As measured, CBr4 (C2/c) at ambient pressure has a volume of 31.88 Å³/atom (diffraction). rev-vdW-DF2 predicts that monoclinic CBr4 (at 8 gigapascals) has a cell volume per atom of 21.8 Å³/atom.

r2SCAN predicts that NpBi (Fm-3m) has a cell volume per atom of 33.0 Å³/atom.